compound; symmetry; case; method; remark; maximum zone-center phonon frequency (no LO-TO splitting) [cm^-1]; experiment
BaSrTe2O8; R-3, No. 148; -; r²SCAN; without LO-TO splitting; 813; -
Hf2V2CN2; Imm2, No. 44; -; PET-OMat-S (machine-learned potential); without LO-TO splitting; 665; -
Mg2Hg2Se3Te; R3m, No. 160; +2% biaxial strain in the (11-20) plane; r²SCAN; without LO-TO splitting; 303; -
ordered Si0.125Ge0.875; P-4m2, No. 115; -2% uniaxial strain along [110]; Tersoff (force field); without LO-TO splitting; 435; -
Rb2FCl; R-3m, No. 166; -; r²SCAN; without LO-TO splitting; 190; -
La2Pd2GeAs; P-6m2, No. 187; at 1 GPa; GGA-PBEsol; without LO-TO splitting; 219; -
Ti2CoPb; F-43m; -; GGA-PBEsol; without LO-TO splitting; 250; -
SrO2; Pa-3, No. 205; -; DFT-LDA; without LO-TO splitting; 914; SrO2 (I4/mmm): highest zone-centre phonon 865 cm⁻¹ (powder, Raman)
YGa3Al2; P-3m1; -; GGA-PBEsol; without LO-TO splitting; 269; -
Ir3Pd3Ge2Si; P-6; -; GGA-PBEsol; without LO-TO splitting; 388; -
Cu2Al3; P-3m1, No. 164; +3.6% shear strain between [11-20] and [0001]; GGA-PBEsol; without LO-TO splitting; 357; -
Sr2Bi2O7; Imma; -2.4% uniaxial strain along [001]; HSE; without LO-TO splitting; 713; -
Cd3ZnS4; I-42m; -; HSE; without LO-TO splitting; 300; -
Bi3GaSe6; R3m, No. 160; on the lattice of Bi3InSe6; GFN1-xTB (tight binding); without LO-TO splitting; 235; -
Fe6Co4NiPd; C2/m; -; PET-OMat-S (machine-learned potential); without LO-TO splitting; 299; -
Li2Sr2PAs; P-6m2, No. 187; -; DFT-LDA; without LO-TO splitting; 421; -
CuGa3P2Se2; P-4m2; -; r²SCAN; without LO-TO splitting; 373; -
Rh5Al3; Cmmm; -; HSE; without LO-TO splitting; 375; -
ordered In0.75Al0.25Sb; R3m, No. 160; -; GGA-PBEsol; without LO-TO splitting; 305; -
CaGeTe2; R-3m; -; r²SCAN; without LO-TO splitting; 194; -
CuAlSnSe4; I-4, No. 82; +2% biaxial strain in the (001) plane; HSE; without LO-TO splitting; 347; -
Cd3ZnSeTe3; Cm, No. 8; -; MACE-MPA-0 (machine-learned potential); without LO-TO splitting; 168; -
PdAgC2; P6_3/mmc, No. 194; -; HSE; without LO-TO splitting; 682; -
NaRuF6; R-3, No. 148; -0.5% biaxial strain in the (0001) plane; HSE; "doubtful: it relaxed to a cell whose proportions differ from the given one's by over 8%; without LO-TO splitting"; 687; -
Ta5Fe; P4/mmm, No. 123; -; MACE-MPA-0 (machine-learned potential); without LO-TO splitting; 215; -
Li2ScGaSe4; I-4, No. 82; -; MACE-MPA-0 (machine-learned potential); without LO-TO splitting; 300; -
Zr3Sc3Ru2Pd4; I4/mmm, No. 139; -1.6% biaxial strain in the (110) plane; r²SCAN; without LO-TO splitting; 271; -
MgCdZn2Se2S2; C2, No. 5; -; HSE; without LO-TO splitting; 350; -
Hf2SnN; R-3m, No. 166; on the lattice of Ti2SnN; HSE; without LO-TO splitting; 649; -
Zr2Fe2Al; Immm, No. 71; +1.5% uniaxial strain along [100]; HSE; without LO-TO splitting; 325; -
PdCoO2 delafossite; -; +1.5% uniaxial strain along [0001]; HSE12s; without LO-TO splitting; 764; unstrained PdCoO2 (delafossite, R-3m): highest zone-centre phonon 730 cm⁻¹ (single crystal)
Cd2La2Sb2N; I4/mmm; -; HSE; without LO-TO splitting; 436; -